First-principles data

We ran r2SCAN meta-GGA on P incorporated on the C sublattice (site 2 of 4) in Ti₄Ta₃NbC₈ in C2/m (6.25% P doping) and found that its unit-cell edge length a is 20.58 Å, its unit-cell edge length b is 3.144 Å, its c-axis lattice parameter is 5.446 Å, its mean distance between the dopant and its 6 nearest neighbours is 2.357 Å and its volumetric strain based on volume per atom is 2.882 %.
When Ca₄NiO₆ in R3̄c is calculated with r2SCAN meta-GGA, the unit-cell edge length a is 9.093 Å and the c-axis lattice parameter is 11.07 Å.
We ran r2SCAN meta-GGA on NiAl₁₂ in Im3̄ and found that its atomic volume is 15.9 Å³ per atom.
When the (001) surface of LaCrS3 in Pnma (13.0 Å film) is calculated with r2SCAN meta-GGA, the E_vac − E_VBM is 4.83 eV.
We ran SOGGA on a (001) slab of MgYPd (film thickness ~13 Å, plane indexed on the ordered lattice) and found that its electron work function is 3.10 eV.
We ran DFT-LDA on the (110) surface of Ti2ZnAl in P4/mmm (5.9 Å film) and found that its N(E) within ~0.2 eV of EF is 1.345 states/eV per atom.
When the (100) surface of CaAuCuGe2 in I-4m2 (6.3 Å film) is calculated with DFT-LDA (remark: doubtful: it includes the strain energy of another functional's geometry), the surface energy γ is 1.28 J m⁻².
When Co7Pd4Ni3 in P3m1 is calculated with HISS (remark: doubtful: the cell isn't fully relaxed), the N(E) within ~0.4 eV of EF is 0.319 states/eV per atom, the spin polarisation in the vicinity of the Fermi level is -31.56 % and the largest atomic spin magnetic moment is 2.396 μB.
We ran GGA-PBEsol on a neutral vacant Se site (site 1 of 4) in a sheet of In₇GaSe₈ (calculated in a cell of 32 atoms) (remark: doubtful) and found that its E_vac − E_VBM is 5.45 eV.
We ran HSE06 hybrid DFT on Cu2LaSbO2SSe in Imm2 and found that its calculated band-gap energy is 2.30 eV.
When the (0001) surface of Rh₂In₃ in P3̄m1 (slab thickness = 16.4 Å) is calculated with GGA-PBEsol, the N(E) within ~0.2 eV of EF is 0.513 states/eV per atom.
When Mo₂GaC MAX phase is calculated with rev-vdW-DF2, the N(E) within ~0.4 eV of EF is 0.598 states/eV per atom.
When a neutral Ca vacancy (next to 3 Ca, 12 Ni and 1 Y) in Ca3YNi8 in Cm (36-atom cell) is calculated with SOGGA (remark: doubtful: the average over energy may be far from the value at the Fermi level itself, and can even change the other way), the N(E) within ~0.4 eV of EF is 0.886 states/eV per atom.
When ZrVO₄ in C2/m is calculated with BLYP+U, the largest atomic spin magnetic moment is 1.011 μB.
When the (100) surface of CaNiSi₃ in I4mm (slab thickness = 8.1 Å) is calculated with HSE12s, the electron work function is 4.13 eV.
We ran HSE06 hybrid DFT on the (010) surface of CdZnSSe in Pm (slab thickness = 18.1 Å) and found that its calculated band-gap energy is 2.46 eV. In the lab, Cd0.5Zn0.5S0.5Se0.5 (wurtzite, P63mc) shows a band gap of 2.45 eV (film, 300 K, optical transmission).
We ran HSE06 hybrid DFT on neutral Rh on the Pd site in RhPd₃ in Pm3̄m (32-atom cell, Rh-rich growth conditions) (remark: doubtful: it includes the strain energy of another functional's geometry) and found that its formation energy E_f is 0.33 eV.
When the (010) surface of La₃Ga₃Ge in Imm2 (slab thickness = 11.1 Å) is calculated with GGA-PBEsol, the N(E) within ~0.2 eV of EF is 0.830 states/eV per atom.
We ran MVS on face-centered cubic Ir and found that its N(E) within ~0.4 eV of EF is 0.843 states/eV per atom.
We ran MACE-MPA-0 (machine-learned potential) on the (100) surface of LuHOSe in P2₁/m (slab thickness = 10.1 Å) and found that its surface energy γ is 0.48 J m⁻².
When Sb incorporated on the As sublattice (site 5 of 5) in In₅Al₃P₃As₅ in Pm (1 out of 10) is calculated with DFT-LDA (remark: doubtful: it includes the strain energy of another functional's geometry), the ΔE_sub is 0.60 eV.
We ran r²SCAN+rVV10 on Y incorporated on the Cr sublattice in C15 TiCr₂ (1 out of 16) and found that its N(E) within ~0.4 eV of EF is 0.755 states/eV per atom.
When a (101̄0) slab of K₂AlF₆ (around 10 Å in thickness, indices relative to the ordered structure's axes, outermost K exchanged for Cs) is calculated with GGA-PBEsol, the electron work function is 6.52 eV.
We ran r2SCAN meta-GGA on Ga substituting for Hg (site 1 of 2) in CuHg2AlSe4 in I-4 (1 in 8) and found that its calculated E_gap (HOMO-LUMO) is 0.000 eV.
When the (010) surface of Cd2HgS2Te in Imm2 (12.9 Å film) is calculated with HISS (remark: doubtful: it includes the strain energy of another functional's geometry), the surface energy γ is 0.42 J m⁻².
We ran HSE12 on L12 Ni₃Sn and found that its N(E) within ~0.4 eV of EF is 0.421 states/eV per atom.
We ran r2SCAN meta-GGA on the (001) surface of Y₂Ta₂C₃ in C2/m (slab thickness = 10.9 Å) and found that its electron work function is 3.92 eV.
When GdAgSi in P6̄2m is calculated with r2SCAN meta-GGA, the heat of formation is -0.58 eV/atom.
When a (101̄1) slab of Ba₄Au₃ (approximately 9 Å thick, with La on the outermost Ba sites) is calculated with HSE06 hybrid DFT, the N(E) within ~0.2 eV of EF is 0.750 states/eV per atom.
When the (101) surface of RhPt₂ in I4₁/amd (slab thickness = 7.6 Å) is calculated with GGA-PBEsol, the surface energy γ is 2.55 J m⁻².
When CoPtNi₂ in P4/mmm is calculated with PBEsol+DMFT, the largest paramagnetic-state d-shell local moment at long times is 1.474 μB and the largest instantaneous d-shell magnetic moment is 1.848 μB.
We ran BEEF-vdW on a neutral vacant Fe site (site 2 of 4) in Hf₃MoFe₈ in Cm (calculated in a cell of 36 atoms) and found that its N(E) within ~0.4 eV of EF is 1.173 states/eV per atom, its spin polarisation in the vicinity of the Fermi level is -3.48 %, its total spin magnetic moment of the cell is 32.98 μB and its largest atomic spin magnetic moment is 1.739 μB.